At the revPBE+D3 level, fluorite europium(II) fluoride shows a unit-cell parameter a of 5.884 angstrom. In the lab, it shows a = 5.84 Å (fluorite, nearest to 1:2 stoichiometry obtained, may contain some trifluoride).
According to vdW-DF2, D023 hafnium trialuminide (I4/mmm) has a unit-cell parameter a of 4.038 angstrom and a c of 17.409 angstrom. When it is measured, a = 3.89 Å (TiAl3 type (DO22), high-temperature form).
At the revPBE+D3 level, tetragonal thallium indium diselenide shows a unit-cell parameter a of 7.986 angstrom and a c of 6.853 angstrom. When it is measured, a = 8.075 Å.
According to B3LYP, orthorhombic LaScO3 (Pnma) has a mean atomic volume of 13.6 Å³ per atom. When it is measured, the volume is 13.31 Å³/atom (diffraction).
According to r2SCAN meta-GGA, perovskite yttrium orthoferrite has a unit-cell parameter a of 5.601 angstrom, a b of 7.600 angstrom and a c of 5.269 angstrom. As measured, YFeO3 (Pnma) has a = 5.594, b = 7.612, c = 5.281 Å (orthorhombic perovskite, powder, 300 K, Pnma setting, XRD Rietveld refinement, on the paper's own axes).
According to OFR2, B1 lead sulfide has a mean atomic volume of 25.8 Å³ per atom. Experimentally, it has a volume of 26.15 Å³/atom (diffraction).
According to BLYP, ZrSiS (zirconium silicon sulfide) (P4/nmm) has a longitudinal sound velocity of 6.58 km s⁻¹, a transverse speed of sound of 3.93 km s⁻¹ and a Debye characteristic temperature of 489 K.
According to r²SCANh, HfAu2 (I4/mmm) has a mean atomic volume of 18.3 Å³ per atom.
According to RPBE, Heusler Ni2TiGa (Fm-3m) has a unit-cell parameter a of 5.946 angstrom. As measured, it has a = 5.88 Å (diffraction).
According to r²SCAN+rVV10, LaOs2 (P63/mmc) has a cohesive energy (Ec) of 7.19 eV per atom.
At the r²SCANh level, K3Cr2P3S12 (P2_1/c) shows a mean atomic volume of 27.3 Å³ per atom. In experiments on it, the volume is 25.68 Å³/atom (diffraction).
According to HSE06+D3, CuSiO3·H2O (R-3) has a μ_spin(Cu) of 0.78 μB.
According to DFT-LDA, K3GdF6 (P21/c) has a calculated bandgap energy of 4.36 eV.
At the rev-vdW-DF2 level, grossular (Ca3Al2Si3O12) shows a K0 of 161 GPa. In the lab, Ca3Al2Si3O12 (Ia-3d) shows a bulk modulus of 168.4 GPa (cubic garnet, single crystal, Brillouin spectroscopy).
According to RPBE, rock-salt yttrium nitride has a unit-cell parameter a of 4.940 angstrom. Experimentally, YN (Fm-3m) has a = 4.894 Å (B1).
According to RPBE, CaTa4O11 (P6322) (remark: of the electrons alone, at long wavelengths) has an optical refractive index of 2.27 and a linear birefringence of 0.0514.
According to vdW-DF-cx, MnGeAs2 (manganese germanium diarsenide) (I-42d) has a μ_spin(Mn) of 3.66 μB.
At the B3LYP level, CsCl-type ScPt shows a ΔHf of -1.46 eV per atom. Experiment gives it a formation enthalpy of -209.6 kJ/mol.
At the B3LYP level, orthorhombic europium(III) fluoride shows a μ_spin(Eu) of 5.89 μB.
At the HSE06+D3 level, KBH4 (potassium borohydride) (P4_2/nmc) shows a calculated bandgap energy of 7.34 eV.
According to HSEsol, EuVO4 (I41/amd) has a mean atomic volume of 13.5 Å³ per atom.
According to r²SCAN+rVV10, Cs4Ge(P2Se6)2 (Pca2_1) has a mean atomic volume of 31.7 Å³ per atom. Measurements on it find a volume of 32.01 Å³/atom (293 K, diffraction).
According to LAK, D022 VPt3 (I4/mmm) (remark: in its own antiferromagnetic order) has a magnetic moment per atom of 0.00 Bohr magnetons per atom. In experiments on it, the saturation moment per atom is 0.025 μB (4.2 K, high-field magnetization to 150 kOe).
At the LAK level, defect chalcopyrite CdIn2Te4 (I-4) (on the r2SCAN+rVV10 structure) shows a calculated bandgap energy of 1.57 eV. Experimentally, it has a band gap of 1.27 eV (optical absorption).